Calculated properties

At the HSE06 hybrid DFT level, a neutral vacant Si site in tetragonal RhRuSr2Si2 in P-4m2 (24-atom supercell) shows a density of states within about 0.4 eV of the Fermi level of 0.374 states/eV per atom.

At the DFT (PBEsol) level, rhombohedral Sn3TiSc2Na2O12 in R3 shows an electron effective mass of 0.56 m_e.

At the r2SCAN meta-GGA level, monoclinic Ti7ScAs8 in Cm shows a volume of 18 Å³/atom.

At the HSE06 hybrid DFT level, the (110) surface of SrTcO3 in C2/m (10.4 Å film) shows a theoretical band gap of 1.7 eV.

At the r2SCAN meta-GGA level, a neutral Ga vacancy (site 1 of 3) in Ba4Ga3Ge in Pmm2 (32-atom cell) shows a mean outward shift of the defect site's first shell of neighbours of 0.147 Å and a largest shift of a host atom of 0.164 Å.

At the r2SCAN meta-GGA level, Lu incorporated on the Ru sublattice in B2 AlRu (on 1 of 16 sublattice sites) shows a density of states within about 0.4 eV of the Fermi level of 0.709 states/eV per atom.

At the SOGGA level, Ge substituting for In in Ni6In2N in Fm-3m (1 in 8) shows a density of states within about 0.4 eV of the Fermi level of 0.632 states/eV per atom.

At the r²SCAN+D3(BJ) level, a (010) film of Al2BAs3 (about 11 Å thick, orientation given in the ordered crystal's axes, with phosphorus in place of the outermost arsenic) shows a theoretical band gap of 0.9 eV.

Experimentally, Ga2Te5 (I4/m) has a smallest direct gap of 1.36 eV (film, optical absorption corrected for scattering). According to GW (G0W0 from r²SCAN), tetragonal Ga2Te5 in I4/m has a theoretical widest gap near the Fermi level of 1.733 eV and a theoretical gap between filled and empty levels of 1.733 eV.

At the DFT (PBEsol) level, Sb incorporated on the W sublattice in monoclinic WNiO4 in P2/c (on 1 of 4 sublattice sites) (remark: not the ground state) shows a substitution energy of 3.8 eV.

According to r²SCAN+rVV10, Si incorporated on the Ga sublattice in rhombohedral GaRh4Sc3 in R-3m (on 1 of 4 sublattice sites) (remark: doubtful: it includes the strain energy of another functional's geometry) has a substitution energy of 0.1 eV.

At the PBEsol+DMFT level, a (100) slab of orthorhombic FeTaSi in Pnma (slab thickness = 6.1 Å) (remark: doubtful: the result may owe much to the strain of another method's geometry) shows a largest lasting moment of a d shell in the paramagnet of 1.448 μB, a largest instantaneous moment of a d shell of 2.175 μB and a mass enhancement of the quasiparticles of 1.992.

According to DFT (PBEsol), a neutral vacant Sc site in tetragonal ScSrAs in P4/nmm (48-atom supercell, referenced to the pure elements) has a formation energy of 1.0 eV.

According to r2SCAN meta-GGA, the (001) surface of Cr2Al3 in P4132 (12.9 Å film) (remark: doubtful) has a density of states within about 0.2 eV of the Fermi level of 0.453 states/eV per atom, a spin polarisation near the Fermi level of -1.53 % and a largest spin moment on one atom of 3.385 μB.

At the r²SCAN+SOC level, Ga incorporated on the Zn sublattice in cubic Zn2HfMg in Fm-3m (on 1 of 16 sublattice sites) shows a density of states within about 0.4 eV of the Fermi level of 0.345 states/eV per atom.

At the PET-MAD-S 1.6 (machine-learned potential) level, a neutral Sb-on-As antisite defect (site 1 of 2) in monoclinic ordered In0.5Al0.5As0.375Sb0.625 in Cm (32-atom supercell, referenced to the pure elements) shows a formation energy of 0.5 eV.

At the HSE06 hybrid DFT level, orthorhombic InMgCa in Pnma (remark: doubtful: it includes the strain energy of another functional's geometry) shows a formation energy of -0.4 eV/atom.

At the r2SCAN meta-GGA level, a neutral vacant S site (site 3 of 3) in monoclinic Cu2UBa2S5 in C2/m (30-atom supercell) shows a net spin moment of the cell of 6 μB and a largest spin moment on one atom of 2.119 μB.

At the PET-OMat-S (machine-learned potential) level, hexagonal GaZnMn4C2 in P-6m2 shows a shear modulus (Hill average) of 85.93 GPa, a Young's modulus (Hill average) of 217.3 GPa, an elastic constant C11 of 265.0 GPa, an elastic constant C12 of 92.42 GPa, an elastic constant C13 of 104.3 GPa and an elastic constant C33 of 252.0 GPa.

At the DFT (PBEsol) level, a neutral vacant Au site in A15 AuNb3 (supercell of 32 atoms, under gold-rich conditions) shows a formation energy of 3.7 eV.

According to DFT (PBEsol), a (110) film of LaSb (~15 Å thick, outermost La replaced by Gd) has a mean distance to the nearest neighbour of 3.292 Å, a height between the outermost atoms of 11.79 Å and a distance from a replaced site to the nearest atom of the rest of the film of 3.157 Å.

According to r2SCAN meta-GGA, rhombohedral Pt2Mo3Nb3 in R32 has a density of 12.11 g/cm³, a mean distance to the nearest neighbour of 2.608 Å, a lattice constant a of 7.170 Å, a lattice constant c of 8.842 Å, a mean distance from Mo to its 14 nearest neighbours of 2.951 Å and a mean distance from Nb to its 14 nearest neighbours of 2.958 Å.

At the r2SCAN meta-GGA level, orthorhombic WVB2 in Amm2 shows a theoretical band gap of 0.0 eV.

At the r²SCAN+SOC level, the (11-20) surface of BaLaPd2P2 in P-3m1 (8.4 Å film) (remark: doubtful) shows a density of states within about 0.2 eV of the Fermi level of 0.610 states/eV per atom.

According to DFT (PBEsol), a (010) slab of monoclinic TaTe2Br2 in C2/m (slab thickness = 12.5 Å) has a mean distance to the nearest neighbour of 2.655 Å, a distance between the film's outermost nuclei of 12.39 Å and a shortest distance between two atoms of 2.452 Å.

According to r2SCAN meta-GGA, a neutral Al vacancy in Ca5Zn2Al in Fmmm (32-atom cell) has a mean outward shift of the defect site's first shell of neighbours of 0.029 Å and a largest shift of a host atom of 0.226 Å.

According to DFT-LDA, a neutral Zn self-interstitial in cubic ordered ZnSe0.25Te0.75 in P-43m (32-atom supercell, referenced to the pure elements) (remark: doubtful: it includes the strain energy of another functional's geometry) has a formation energy of 2.2 eV.

At the r²SCAN+D3(BJ) level, ZnInPS in R3m shows a hole mass (harmonic mean over directions) of 0.256 m_e.

According to BEEF-vdW, P incorporated on the C sublattice in cubic Ti2C (25% P doping) has a density of states within about 0.4 eV of the Fermi level of 0.794 states/eV per atom.

At the r2SCAN meta-GGA level, Zr3Au2In in P4/mmm shows a lattice constant a of 3.139 Å and a lattice constant c of 12.39 Å.

According to DFT-LDA, orthorhombic ordered Hf0.75Zr0.25TiAs in Amm2 has a density of states within about 0.4 eV of the Fermi level of 0.578 states/eV per atom.

At the PET-OMat-S+D3(BJ) (machine-learned potential) level, Te substituting for S (site 3 of 3) in SrAg2GeS3Se in P1 (1 in 12) shows a substitution energy of 1.0 eV.